Computed values

According to DFT (PBEsol), Ca2Ta2O7 (C2) has a cell parameter a of 12.689 Å, a b lattice parameter of 7.362 Å, a cell parameter along the c axis of 42.374 Å and a lattice angle β of 95.65 °. According to r2SCANh, CoNb2O6 (Pbcn) has a cell parameter a of 14.107 Å, a b lattice parameter of 5.719 Å and a cell parameter along the c axis of 5.027 Å. Experiment gives it a = 14.148, b = 5.712, c = 5.045 Å (diffraction, on the paper's own axes). According to BLYP, GaF3 (R-3c) has a cell parameter a of 5.198 Å and a cell parameter along the c axis of 13.315 Å. Experiment gives it a = 5, c = 12.97 Å (VF3 type). At the revTPSS level, hexagonal MnPtGa shows a cell parameter a of 4.298 Å and a cell parameter along the c axis of 5.423 Å. Experiment gives it a = 4.328, c = 5.576 Å (diffraction). According to r2SCANh, Cs2HgSn3Se8 (P212121) has a cell parameter a of 8.048 Å, a b lattice parameter of 13.118 Å and a cell parameter along the c axis of 18.737 Å. As measured, it has a = 7.92, b = 12.666, c = 18.538 Å (293 K, diffraction, on the paper's own axes). At the DFT (r2SCAN) level, C15 LaRh2 (Fd-3m) shows a cell parameter a of 7.651 Å. As measured, LaRh2 (Fd-3m) has a = 7.647 Å (diffraction). At the DFT (PBEsol) level, rhombohedral CrBr3 shows a cell parameter a of 6.289 Å and a cell parameter along the c axis of 18.964 Å. As measured, it has a = 6.302, c = 18.332 Å (rhombohedral BiI3 type, 300 K, hexagonal setting, powder diffraction). According to revPBE+D3, D022 TiAl3 has a cell parameter a of 3.770 Å and a cell parameter along the c axis of 8.426 Å. Measurements on it find a = 3.83, c = 8.57 Å (D022). According to optB86b-vdW, ZrCl4 (P2/c) has a cell parameter a of 6.310 Å, a b lattice parameter of 7.369 Å, a cell parameter along the c axis of 6.206 Å and a lattice angle β of 108.86 °. Experimentally, it has a = 6.361, b = 7.407, c = 6.256 Å (X-ray diffraction, on the paper's own axes). According to revPBE+D3, cubic ZrN has a cell parameter a of 4.543 Å. Experimentally, it has a = 4.567 Å (NaCl type). At the r2SCAN0 level, Li2WO4-I shows a cell parameter a of 14.260 Å and a cell parameter along the c axis of 9.502 Å. Experimentally, it has a = 14.361, c = 9.602 Å (phenakite type, single crystal, X-ray diffraction). At the SCAN level, red lead (Pb3O4) shows a cell parameter a of 8.852 Å and a cell parameter along the c axis of 6.645 Å. Experiment gives it a = 8.811, c = 6.563 Å. At the vdW-DF-cx level, delta-TiH2 (Fm-3m) shows a cell parameter a of 4.388 Å. Experimentally, it has a = 4.46 Å (face-centered cubic, hydrogen-rich phase, composition presumed TiH2). According to rev-vdW-DF2, GdScS3 (Pnma) has a cell parameter a of 7.054 Å, a b lattice parameter of 9.455 Å and a cell parameter along the c axis of 6.362 Å. Measurements on GdScS3 (Pnma) find a = 7.036, b = 9.457, c = 6.383 Å (diffraction, on the paper's own axes). At the PBE0 level, 1T-GeI2 shows a cell parameter a of 4.277 Å and a cell parameter along the c axis of 7.567 Å. When GeI2 (P-3m1) is measured, a = 4.245 Å (CdI2 type). According to BEEF-vdW, WB4 (P63/mmc) has a cell parameter a of 2.956 Å and a cell parameter along the c axis of 11.010 Å. At the r2SCAN+D3 level, spinel ZnCr2S4 (Fd-3m) (remark: D3 may have made this false) shows a cell parameter a of 9.967 Å. Experiment gives it a = 9.983 Å (cubic spinel, powder, 300 K, X-ray diffraction). According to DFT (PBE), KCl has a cell parameter a of 6.378 Å. Experiment gives it a = 6.29 Å (298 K). At the optB86b-vdW level, Cs2SnP2Se6 (P21/c) shows a cell parameter a of 10.149 Å, a b lattice parameter of 13.049 Å, a cell parameter along the c axis of 10.843 Å and a lattice angle β of 94.14 °. According to DFT-LDA, EuB6 (Pm-3m) has a cell parameter a of 4.089 Å. In the lab, it shows a = 4.178 Å (CaB6 type, 300 K). At the r2SCAN+rVV10 level, EuBiW2O9 (Pnma) shows a cell parameter a of 32.206 Å, a b lattice parameter of 5.638 Å and a cell parameter along the c axis of 3.977 Å. In the lab, it shows a = 32.295, b = 5.652, c = 3.985 Å (293 K, diffraction, on the paper's own axes). At the r2SCANh level, Cs2ZnGe3S8 (P21/c) (remark: it relaxed far from the starting structure) shows a cell parameter a of 7.308 Å, a b lattice parameter of 17.049 Å, a cell parameter along the c axis of 15.640 Å and a lattice angle β of 124.22 °. At the hybrid DFT (HSE06) level, Ba2YCu4O8 (Y124) shows a cell parameter a of 3.851 Å, a b lattice parameter of 27.531 Å and a cell parameter along the c axis of 3.859 Å. Experiment gives it a = 3.842, c = 27.235 Å (orthorhombic Y124, Ammm, ceramic, Ammm setting, X-ray diffraction, on the paper's own axes). At the revTPSS level, NaYbS2 (R-3m) shows a cell parameter a of 3.935 Å and a cell parameter along the c axis of 19.786 Å. Measurements on it find a = 3.904 Å (tabulated as the in-plane octahedron edge). According to vdW-DF2, α-GeSe (Pnma) has a cell parameter a of 11.970 Å, a b lattice parameter of 4.000 Å and a cell parameter along the c axis of 4.850 Å. When it is measured, a = 10.79, b = 3.82, c = 4.38 Å (diffraction, on the paper's own axes). At the revTPSS level, calcite CaCO3 (R-3c) shows a cell parameter a of 5.022 Å and a cell parameter along the c axis of 17.144 Å. As measured, CaCO3 (R-3c) has a = 4.99, c = 17 Å (calcite). At the optB86b-vdW level, BaHgS2 (Pmc21) shows a cell parameter a of 4.215 Å, a b lattice parameter of 14.362 Å and a cell parameter along the c axis of 7.326 Å. As measured, it has a = 4.217, b = 14.409, c = 7.335 Å (296 K, diffraction, on the paper's own axes). According to optB86b-vdW, Li3N (P6/mmm) has a cell parameter a of 3.625 Å and a cell parameter along the c axis of 3.862 Å. In experiments on Li3N (P6/mmm), a = 3.66, c = 3.89 Å (P6/mmm). According to OFR2, AgBiP2S6 (P-1) has a cell parameter a of 6.388 Å, a b lattice parameter of 7.218 Å, a cell parameter along the c axis of 9.668 Å, a unit-cell parameter α of 93.22 °, a lattice angle β of 90.69 ° and an angle between the a and b axes of 96.15 °. Experiment gives it a = 6.383, b = 7.144, c = 9.537 Å (single crystal, 298 K, single-crystal X-ray diffraction, on the paper's own axes). According to RPBE, Tl4Ta2S11 (P-1) (remark: it relaxed far from the starting structure) has a cell parameter a of 8.943 Å, a b lattice parameter of 9.889 Å, a cell parameter along the c axis of 14.015 Å, a unit-cell parameter α of 74.27 °, a lattice angle β of 87.67 ° and an angle between the a and b axes of 84.18 °. According to B3LYP, Zn3In2S6 (P3m1) has a cell parameter a of 3.948 Å and a cell parameter along the c axis of 18.646 Å. In experiments on it, a = 3.87, c = 18.9 Å (X-ray diffraction). At the BLYP level, Sr2SnSe5 (P21212) shows a cell parameter a of 12.456 Å, a b lattice parameter of 17.322 Å and a cell parameter along the c axis of 8.971 Å. Measurements on it find a = 12.028, b = 16.541, c = 8.611 Å (293 K, diffraction, on the paper's own axes).